With r2SCAN+rVV10, we obtain for C6H7BrO4 in P-1 a V/N of 10.2 Å³/atom. Experimentally, it has a volume of 10.88 Å³/atom (170 K, diffraction).

Calculations on CaBiGaO5 in C2/c with r²SCAN yield a principal component of the electric field gradient at the calcium site of 6.49 ×10²¹ V/m², a ηQ(Ca) of 0.23, a magnitude of CQ(Ca) of 6.40 MHz, a Ca NQR frequency ν_NQR (highest line) of 1.36 MHz, a principal component of the electric field gradient at the bismuth site of 7.46 ×10²¹ V/m² and a ηQ(Bi) of 0.31.

With r²SCAN, we obtain for Sr2Zn4InAl3 in P-4m2 (remark: metallic, and in good metals electrons carry most of the heat) a B/G of 1.65, a longitudinal wave speed cL of 4.58 km/s, a vt of 2.65 km/s, a Debye-averaged speed of sound of 2.94 km/s, a Debye temperature of 316 K and a minimum lattice thermal conductivity κ_min of 0.71 W m⁻¹ K⁻¹.

Calculations on SrVB₂O₆ in P1̄, #2 with r2SCAN+U yield an electron effective mass m* of 4.70 m_0.

With r2SCAN shifted to the HSE06 gap, we obtain for lithium protactinium plutonium sulfide (Li₃PaPu₃S₈) in R3̄m, #166 a calculated offset of the absorption onset above the band gap of 0.00 eV, a direct optical absorption onset E_onset at 10 μm⁻¹ of 1.18 eV, a direct absorption coefficient at 589 nm of 8.1 per μm and a theoretical maximum power conversion efficiency of a 0.5 μm thick solar cell from direct absorption of 32.6 %.

Calculations on Sb-121 Moessbauer spectrometry of lithium samarium antimonide (Li₃SmSb₂) in P3̄m1, #164 with r²SCAN yield a Sb IS vs. InSb of 1.65 mm/s, an eQV_zz(Sb) of -0.40 mm/s, a principal component of the electric field gradient at the antimony site of 0.91 ×10²¹ V/m² and a ηQ(Sb) of 0.00.

With r²SCAN, we obtain for the 121Sb Mössbauer spectrum of RhSb in Pnma a Sb IS vs. InSb of 0.92 mm/s, an eQV_zz(Sb) of -5.88 mm/s, a principal component of the electric field gradient at the antimony site of 13.4 ×10²¹ V/m² and a ηQ(Sb) of 0.73.

With r²SCAN, we obtain for K₃ReO₂C₄N₄ in P1̄, #2 a band-gap shift per unit pressure of -18.2 meV/GPa, a calculated derivative of the band gap with respect to ln V of 0.36 eV, a calculated volume deformation potential of the minimum direct band gap of 0.36 eV and an incompressibility K of 19.7 GPa.

With r²SCAN, we obtain for intermetallic VMnRuPt in Pmmm, #47 a log-log slope of magnetic moment versus volume of 3.11 and an incompressibility K of 142 GPa.

With r2SCAN shifted to the HSE06 gap, we obtain for thallium chromium neptunium sulfide (Tl₃CrNp₂S₆) in C2/m, #12 a zero-frequency electronic refractive index of 3.12, an electronic part of the relative permittivity (εel) of 9.70, a n(589 nm) of 2.73, an optical birefringence (λ → ∞) of 0.447, a birefringence at a wavelength of 589 nm of 0.485 and a direct optical absorption onset E_onset at 1 μm⁻¹ of 1.02 eV.

Calculations on Sr3Ag4In4 in Immm with r²SCAN yield an electronic DOS at the Fermi energy of 0.42 per eV per atom.

Calculations on PdC₁₀N₂H₈Cl₄ in P1̄, #2 with r2SCAN+rVV10 yield a N 2p electron count per atom (filled states) of 3.1, a normalized first moment of the occupied N 2p projected density of states about the VBM of -5.48 eV, a H 1s electron count per atom (filled states) of 0.6, a normalized first moment of the occupied H 1s projected density of states about the VBM of -6.62 eV, a Pd 4d electron count per atom (filled states) of 8.7 and a normalized first moment of the occupied Pd 4d projected density of states about the VBM of -1.87 eV.

With r2SCAN+rVV10, we obtain for C₄H₇N₃O in P2₁/c, #14 an electron effective mass m* of 2.50 m_0.

Calculations on Ca2MnF6 in P42/mnm with r2SCAN+U yield a paramagnetic Curie temperature θp of 0.25 K.

With r²SCAN, we obtain for Mn4GeAs3 in Pmm2 a magnetic polarization J of 1.19 T and a spin polarization ratio at the Fermi level of 11 %.

Calculations on scheelite NbLaO₄ with r²SCAN yield an average Bader volume of La of 17.6 Å³, an average Bader volume of Nb of 10.3 Å³ and an average Bader volume of O of 14.3 Å³.

With r2SCAN+rVV10, we obtain for cesium lithium strontium chloride (Cs₂LiSrCl₅) in Cmc2₁, #36 a principal component of the electric field gradient at the lithium site of 0.106 ×10²¹ V/m², a ηQ(Li) of 0.45, a magnitude of CQ(Li) of 0.103 MHz, a Li NQR frequency ν_NQR (highest line) of 0.053 MHz, a principal component of the electric field gradient at the strontium site of 4.15 ×10²¹ V/m² and a ηQ(Sr) of 0.64.

Calculations on intermetallic Nb₂Rh₉Cu in P4/mmm, #123 with r²SCAN yield an average Bader volume of Nb of 11.7 Å³, an average Bader volume of Rh of 15.0 Å³ and an average Bader volume of Cu of 10.8 Å³.

Calculations on intermetallic Mg₆Ga₅Bi in Cmmm, #65 with r²SCAN yield an optical absorption per unit volume of a small spherical particle in water between 400 and 700 nm of 10 μm²/μm³ and an optical absorption per unit volume of a small spherical particle in water between 700 and 1350 nm of 2.3 μm²/μm³.

With r²SCAN, we obtain for intermetallic ZrAu₂ in I4/mmm, #139 a Zr 4d PDOS at EF (states/eV/Zr atom) of 0.73 and an Au 5d PDOS at EF (states/eV/Au atom) of 0.059.

Calculations on iridium tungsten telluride (IrWTe₄) in Cm, #8 with r2SCAN+rVV10 yield a B/G of 1.69, a longitudinal wave speed cL of 2.75 km/s, a vt of 1.58 km/s, a Debye-averaged speed of sound of 1.76 km/s, a Debye temperature of 175 K and a minimum lattice thermal conductivity κ_min of 0.37 W m⁻¹ K⁻¹.

With r²SCAN, we obtain for KTP-type AgTiO₅P an energy separation ΔE to the next valence band of 0.00 eV.

With r²SCAN, we obtain for intermetallic Ca₃Rh₂ in R3̄, #148 a spectral reflectance R(λ) at 450 nm of 45 %, a spectral reflectance R(λ) at 550 nm of 47 %, a spectral reflectance R(λ) at 633 nm of 49 % and a spectral reflectance R(λ) at 650 nm of 50 %.

With r²SCAN, we obtain for Ba₆Si₂Bi in Immm, #71 a V/N of 41.9 Å³/atom.

With r²SCAN, we obtain for Tc₂O₃F₂ in P1̄, #2 a net magnetization of 0.00 μB/atom.

Calculations on BiPO₄ in P2₁/m, #11 with r²SCAN yield a C11 of 91.4 GPa, a C12 of 34.0 GPa, a C13 of 36.0 GPa, a C22 of 183 GPa, a C23 of 42.7 GPa and a C33 of 112 GPa.

With r²SCAN, we obtain for intermetallic Ti₂Ni₂In in P4/mbm, #127 a bulk modulus B of 151 GPa.

Calculations on indium aluminum nitride (InAl₂N₃) in Cc, #9 with r²SCAN yield a hull distance of 50 meV atom⁻¹, a cohesion energy of 5.06 eV per atom and a ρ_calc of 4.90 g/cm^3.

Calculations on La4RhGa in C2/c with r²SCAN yield a ρλ along the worst axis of 39.1 ×10⁻¹⁶ Ω m² and a spin polarization of the current of 9 %.

Calculations on HfVAs in Pnma with r²SCAN yield a Hf 5d electron count per atom (filled states) of 3.3, a centre of gravity of the occupied Hf 5d states with respect to the Fermi energy of -2.93 eV, a V 3d electron count per atom (filled states) of 4.0, a centre of gravity of the occupied V 3d states with respect to the Fermi energy of -1.93 eV, an As 4s electron count per atom (filled states) of 1.4 and a centre of gravity of the occupied As 4s states with respect to the Fermi energy of -12.77 eV.

With r²SCAN, we obtain for copper gold germanide (Cu₂AuGe) in Pnma, #62 a real part of the dielectric function at 633 nm of -12 and an imaginary relative permittivity (2nk) at 633 nm of 21.

With r2SCAN+rVV10, we obtain for KSrAsCl6 in P312 a calculated VBM–CBM gap of 3.80 eV.